Simulation summary

Compound	Space group	Case	Theory	Remark	Volume [Å3/atom]	expt.
Ca2BiNbO6	I4/m	-	PBEsol	-	13.9	-
Ga<sub>3</sub>AsP<sub>2</sub>	Imm2	-	PBE	-	22.3	-
HgSnSe<sub>2</sub>	R-3m	-	PBE	-	25.9	-
Fe<sub>2</sub>Pt<sub>3</sub>Pd<sub>3</sub>	P4mm	(001)-plane biaxial strain: -0.75%	PBE	-	14.7	-
Ti<sub>6</sub>CN<sub>5</sub>	C2/m	(100)-plane biaxial strain: +1%	PBEsol	-	9.5	-
Ga2AsSb	P-4m2	-	PET-OMat-S (machine-learned potential)	-	26.8	-
ordered Sn<sub>0.25</sub>Si<sub>0.75</sub>	P3m1	-	LDA	-	22.6	-
TiO<sub>2</sub>	P3<sub>1</sub>21	-	GFN1-xTB (tight binding)	-	17.0	TiO2 (P42/mnm): volume = 10.41 Å³/atom (diffraction)
NbMoS<sub>2</sub>Se<sub>2</sub>	P3m1	(0001)-plane biaxial strain: -1.6%	GFN1-xTB (tight binding)	-	17.4	-
Rb<sub>2</sub>SeCl<sub>3</sub>I<sub>3</sub>	R3m	6 GPa	SevenNet-0 (machine-learned potential)	-	28.3	-
ordered In<sub>0.75</sub>Ga<sub>0.25</sub>P	Amm2	(001)-plane biaxial strain: +0.75%	PBEsol	-	24.2	-
PdNiSn<sub>2</sub>	Pmc2<sub>1</sub>	-3% axial strain in the [010] direction	PBEsol	-	17.6	-
Ti<sub>3</sub>Mn<sub>3</sub>InSb	Amm2	(001)-plane biaxial strain: +0.8%	PBEsol	doubtful	15.6	-
CdPb<sub>4</sub>Se<sub>5</sub>	I-4m2	-	GFN1-xTB (tight binding)	-	35.5	-
Sn<sub>2</sub>V<sub>4</sub>C<sub>3</sub>Ge<sub>3</sub>	P3m1	-	rev-vdW-DF2	-	16.7	-
PbCdSSe	R3m	-	PET-OMAD-S (machine-learned potential)	-	30.6	-